Task: estimate the MACE-MPA-0 (machine-learned potential) result for TiVTa$_{2}$O$_{8}$ (Imm2).
Answer: transverse speed of sound in a polycrystal 3.262 km/s and elastic Debye temperature 479.5 K

Q: What does DFT (r2SCAN) give for SiS$_{2}$ (P3$_{2}$21) (at 3 GPa)?
A: The lowest optical phonon at the zone centre (negative if imaginary) is 75.60 cm⁻¹, the mean electronic relative permittivity is 5.718, the long-wavelength refractive index (mean over directions) is 2.391 and the birefringence (extraordinary less ordinary index) is 0.130.

Q: What does HSEsol give for D03 Mg$_{3}$Y (remark: doubtful: the k-mesh, or the interpolation on it, may be too coarse)?
A: The density of states within about 0.2 eV of the Fermi level is 0.372 states/eV per atom and the mean Fermi velocity is 7.845 10⁵ m/s.

Q: What does DFT (PBEsol) give for BaTiMnSb$_{2}$O (Pmmm)?
A: The density of states within about 0.2 eV of the Fermi level is 0.484 states/eV per atom, the spin polarisation near the Fermi level is 10.12 %, the shear modulus (Hill average) is 33.58 GPa, the Young's modulus (Hill average) is 86.54 GPa, the largest spin moment on one atom is 3.038 μB and the Poisson's ratio (Hill average) is 0.289.

Q: What does DFT (r2SCAN) give for Mg$_{5}$STe$_{4}$ (I$\bar{4}$m2)?
A: The mean electron effective mass is 0.27 m_e.

Experiment gives AlPO4 (P3121) a volume of 12.86 Å³/atom (diffraction).
Q: What does OFR2 give for CrVO4-type AlPO$_{4}$?
A: The volume is 9.6 Å³/atom.

Q: What does DFT (LDA) give for Pd$_{2}$AuIn$_{2}$ (P3m1)?
A: The density of states within about 0.2 eV of the Fermi level is 0.397 states/eV per atom.

Task: estimate the r²SCAN+SOC result for Ga$_{3}$AsSb$_{2}$ (P3m1).
Answer: density of states within about 0.2 eV of the Fermi level 0.019 states/eV per atom